NaYO2 in C2/c, positive charge carriers (holes)
functional: r2SCAN with spin–orbit coupling
maximum power factor per unit relaxation time (PF/τ) at 300 K: 16 ×10¹⁰ W/(m K² s)
maximum power factor per unit relaxation time (PF/τ) at 600 K: 21 ×10¹⁰ W/(m K² s)
maximum power factor per unit relaxation time (PF/τ) at 900 K: 22 ×10¹⁰ W/(m K² s)

RbClO3 in R3m
functional: DFT-r2SCAN
clamped-ion dielectric permittivity ε(∞): 2.39
ε_ion: 3.00
RI: 1.55
birefringence: 0.114
R (below Eg): 0.046
electronic polarizability αe: 6.55 Å³ per formula unit
measured: refractive index 1.572 (powder, at 589 nm, in the basal plane, grain immersion in white light)

RhSnTe in P21/c
functional: r2SCAN with spin–orbit coupling
remark: The undoped crystal's own electrons and holes change the coefficient by 10 μV/K or more up to 10¹⁸ per cm³ at 300 K, up to 10¹⁹ at 600 K and up to 10²⁰ at 900 K, and the second set's often at heavier doping and lower temperature too. Those values hang on the gap, and on giving electrons and holes the same relaxation time. r2SCAN usually makes a gap too narrow. HSE06 gives these bands a gap of 0.49 eV
Seebeck coeff. (intrinsic, 3rd most conductive direction, 300 K): -124 uV/K
Seebeck coeff. (intrinsic, 3rd most conductive direction, 600 K): -44 uV/K
Seebeck coeff. (intrinsic, 3rd most conductive direction, 900 K): -31 uV/K

Sr2OTe in P4/nmm, free carriers (electrons)
functional: r2SCAN with spin–orbit coupling
absolute Seebeck coefficient S(T = 600 K) at doping level N = 1e+18 cm⁻³: -476 uV/K
absolute Seebeck coefficient S(T = 600 K) at doping level N = 1e+19 cm⁻³: -282 uV/K
absolute Seebeck coefficient S(T = 600 K) at doping level N = 1e+20 cm⁻³: -113 uV/K

GeRuS in Pmn21, calculated at 300 K
functional: DFT-r2SCAN
median phonon mean free path for heat conduction: 94 nm
median speed of heat-carrying phonons: 3.4 km s⁻¹
median τ of heat-carrying phonons: 25 ps

NaGaCr2O8 in C2/m
functional: DFT-r2SCAN
Na rms displacement from equilibrium along a, ⟨u_a²⟩^(1/2), at 298 K: 0.153 Å
√⟨u_b²⟩ of Na at 298 K: 0.156 Å
rms thermal displacement of Na atoms parallel to c at 298 K: 0.110 Å
Ga rms displacement from equilibrium along a, ⟨u_a²⟩^(1/2), at 298 K: 0.094 Å
√⟨u_b²⟩ of Ga at 298 K: 0.076 Å
rms thermal displacement of Ga atoms parallel to c at 298 K: 0.098 Å

CuScTe2 in C2/m, at 300 K
functional: r2SCAN+rVV10
κL along a in a single 100 nm grain: 1.4 W m-1 K-1
single-grain lattice thermal conductivity κl (b axis, 100 nm grain): 2.1 W m-1 K-1
intragrain lattice thermal conductivity along c for a grain size of 100 nm: 1.4 W m-1 K-1

AgInGeS4 in I-4
functional: r2SCAN+rVV10
computed band gap: 2.03 eV

La2GaSbO7 in Imma, calculated at 300 K
functional: DFT-r2SCAN
third- to second-order force ratio F3/F2 in percent at classical thermal displacements: 14
four-phonon share of heat-carrying phonon scattering in per cent: 10
percentage contribution of tunneling to thermal conductivity: 16

Sr3CaMnO6 in R-3c
functional: r2SCAN+U
rms thermal displacement of Sr atoms parallel to c at 298 K: 0.075 Å
Sr RMS displacement ⊥ c at 298 K: 0.073 Å
rms thermal displacement of Ca atoms parallel to c at 298 K: 0.060 Å
Ca RMS displacement ⊥ c at 298 K: 0.076 Å
rms thermal displacement of Mn atoms parallel to c at 298 K: 0.055 Å
Mn RMS displacement ⊥ c at 298 K: 0.059 Å

Nb2AlC MAX phase in P63/mmc
functional: DFT-r2SCAN
square root of the mean-square Fermi velocity: 0.57 ×10⁶ m/s
logarithmic average phonon frequency ω_log: 27 meV
ħω̄_2: 38 meV
Eliashberg function moment 2∫ω α²F(ω) dω: 500 meV²
phonon energy at which the cumulative electron-phonon coupling λ(ω) reaches half its total: 25 meV
phonon cutoff energy: 80 meV

Be2SnSiP4 in I-4
functional: DFT-r2SCAN
remark: signs depend on the cell's orientation
piezoelectric constant e14: -0.09 C/m2
piezoelectric constant e15: -0.03 C/m2
piezoelectric constant e31: -0.04 C/m2
piezoelectric constant e36: -0.05 C/m2